DFT (PBEsol) gives Li2InGaSe4 [I-4, no. 82] (+2% axial strain in the [001] direction) a volume of 24 Å³/atom.
hybrid DFT (HSE06) predicts that kesterite AgCuZnSnSe4 has an energy of formation of -0.5 eV/atom.
DFT (PBEsol) predicts that Sc2RuIn [P4/mmm] (at 3 GPa) has a volume of 18 Å³/atom. Experiment gives Sc2RuIn (P4/mmm) at ambient pressure a volume of 19.23 Å³/atom (293 K, diffraction).
MACE-MPA-0 (machine-learned potential) gives In3GaAl2N6 [P3m1, no. 156] (remark: without LO-TO splitting) a top optical phonon of 738 cm-1.
hybrid DFT (HSE06) predicts that iron disilicide (FeSi2) [P4_2/mnm, no. 136] (remark: without LO-TO splitting) has a top optical phonon of 532 cm-1.
SCAN predicts that Sn2Ge3Si3 [Amm2, no. 38] has an energy of formation of 0.1 eV/atom.
DFT (r2SCAN) gives ZrSnPtSe6 [Cm] (remark: doubtful: it includes the strain energy of another functional's geometry) an energy of formation of -0.8 eV/atom.
DFT (PBEsol) gives K2CuIrH6 [P-3m1] (-0.5% biaxial strain in the (0001) plane) an energy relative to the unstrained cell of 0.204 meV/atom and a mean in-plane stress, positive in tension of -0.282 GPa.
LAK gives Sr2AlO4 [I4/mmm, no. 139] an energy of formation of -2.9 eV/atom.
DFT (r2SCAN) gives Cu3SbSe4 [P-43m, no. 215] (constrained to the Cu3AsSe4 lattice) a mean distance to the nearest neighbour of 2.382 Å and a mean distance from the Sb site to its 4 nearest neighbours of 2.577 Å.
AM05 gives ZrPdAuSn [F-43m, no. 216] a density of states within about 0.2 eV of the Fermi level of 0.399 states/eV per atom and a mean Fermi velocity of 6.158 10⁵ m/s.
DFT (PBEsol) gives CdBe2S2Se [Imm2, no. 44] (+1.6% axial strain in the [100] direction) a lowest optical phonon at the zone centre (negative if imaginary) of 83.85 cm⁻¹, a mean electronic relative permittivity of 6.202 and a long-wavelength refractive index (mean over directions) of 2.490.
DFT (PBEsol) gives AgCuZnSiSe4 [I-4, no. 82] ((100) biaxial strain, ε = +1%) a lowest optical phonon at the zone centre (negative if imaginary) of 45.37 cm⁻¹.
hybrid DFT (HSE06) gives LuMoO4Br [P-1] (+1.6% uniaxial strain along [001]) a volume of 18 Å³/atom.
DFT (PBEsol) predicts that PbSiO4 [I-4, no. 82] has a lowest optical phonon at the zone centre (negative if imaginary) of 117.9 cm⁻¹.
DFT (r2SCAN) gives BaSrScNbO6 [Cm] (+0.5% biaxial strain in the (001) plane) a lattice constant a of 10.03 Å, a lattice constant b of 5.800 Å, a lattice constant c of 5.777 Å, a density of 5.574 g/cm³, a mean distance to the nearest neighbour of 2.144 Å and a shortest distance from Sr to its first shell of neighbours of 2.639 Å.
DFT (PBEsol) predicts that BaMgSnSe4 [P4/nbm] has an elastic Debye temperature of 175.3 K.
HSE12s predicts that palladium(II) hexafluoropalladate(IV) (PdF3) [R-3c, no. 167] (remark: doubtful: it relaxed to a cell whose proportions differ from the given one's by over 8%) has a density of states within about 0.2 eV of the Fermi level of 0.279 states/eV per atom.
DFT (r2SCAN) gives YPd [Cmcm, no. 63] (-1.2% axial strain in the [010] direction) a longest distance from Pd to its first shell of neighbours of 3.013 Å and a mean transverse strain of 0.449 %.
DFT (PBEsol) gives AgIn3Sb2Te2 [P-4m2] (+1% biaxial strain in the (001) plane) (remark: without LO-TO splitting) a top optical phonon of 175 cm-1.
DFT (PBEsol) predicts that BaRhSi3 [I4mm] has an elastic constant C33 of 167.6 GPa, an elastic constant C44 of 62.31 GPa, a Drude plasma energy (mean over directions) of 4.169 eV, a Drude plasma energy (in the basal plane) of 4.050 eV, a Drude plasma energy (along c) of 4.397 eV and a resistivity times mean free path, ρλ (mean over directions) of 18.08 10⁻¹⁶ Ω m².
PET-OMat-S (machine-learned potential) predicts that Ti3Co [P6_3/mmc, no. 194] (remark: without LO-TO splitting) has a top optical phonon of 315 cm-1.
DFT (PBEsol) gives Y2SiGe [Amm2, no. 38] a volume of 22 Å³/atom.
PET-OMAD-S (machine-learned potential) predicts that Na2MgSnSe4 [I-4, no. 82] (remark: doubtful: it relaxed to a cell whose proportions differ from the given one's by over 8%) has an elastic constant C11 of 55.70 GPa, an elastic constant C12 of 20.55 GPa, an elastic constant C13 of 21.19 GPa, an elastic constant C33 of 16.65 GPa and an elastic constant C44 of 12.37 GPa.